BaCa3P4As4 [#8]
functional: PBEsol
highest zone-centre vibration of the computed cell: 383.7 cm⁻¹
energy of mixing from BaPAs and CaPAs in the P21/m structure: 29.96 meV/atom

SrMg2TeO6 [#148]
functional: PBEsol
static permittivity: 11.9

BaSrPtGe [#160]
functional: r2SCAN
energy of formation: -0.78 eV per atom

Zn3CdO2SeS [#1]
functional: PBEsol+U
computed band gap: 0.85 eV

MoAl2 [#65]
functional: PBEsol
longitudinal speed of sound in a polycrystal: 6.806 km/s
transverse speed of sound in a polycrystal: 3.786 km/s
elastic Debye temperature: 510.0 K

RuCu3 [#65]
functional: optB86b-vdW
remark: doubtful
mean Fermi velocity: 5.484 10⁵ m/s

ordered Mg0.5Cd0.5Se [#115]
functional: RPA@r2SCAN
energy of mixing from MgSe and CdSe in the F-43m structure: 4.675 meV/atom

TaAgNiCu [#119], in the TaRhNiCu lattice
functional: r2SCAN+rVV10
density of states within about 0.2 eV of the Fermi level: 0.687 states/eV per atom
mean Fermi velocity: 2.478 10⁵ m/s
spin polarisation near the Fermi level: -18.29 %
largest spin moment on one atom: 0.271 μB

magnesium metagermanate ilmenite, uniaxial strain ε = -2% along [0001]
functional: r2SCAN+D3(BJ)
static permittivity: 9.8
experimental value: unstrained MgGeO3 (Pbca): static permittivity = 6.8 (polycrystal, microwave dielectric measurement)

Rb2CaThO4 [#10], (010) in-plane biaxial strain of +3.6%
functional: HISS
computed smallest direct gap: 5.120 eV

HfTaNbC3 [#156], (11-20) in-plane biaxial strain of +1.2%
functional: PET-MAD-S 1.6 (machine-learned potential)
energy relative to the unstrained cell: 5.099 meV/atom
mean in-plane stress, positive in tension: 5.786 GPa

Cd4S3Se [I4/mmm], +2% uniaxial strain along [100], other dimensions held
functional: PBEsol
computed band gap: 0.00 eV

Pt3HgO6 [Cmmm]
functional: r2SCAN+rVV10
remark: doubtful: it includes the strain energy of another functional's geometry
energy of formation: -0.67 eV per atom

Sc3Ni2Zn [#123]
functional: PBEsol
energy of formation: -0.46 eV per atom

ordered In0.5Al0.5Te [#8]
functional: rVV10
volume: 32.7 Å³ per atom

InAl4N5 [R-3m], -1.6% biaxial strain in the (0001) plane
functional: r2SCAN
computed band gap: 3.58 eV
experimental value: Al0.8In0.2N (alloy, P63mc): band gap = 4.44 eV (film, in the basal plane, 300 K, spectroscopic ellipsometry)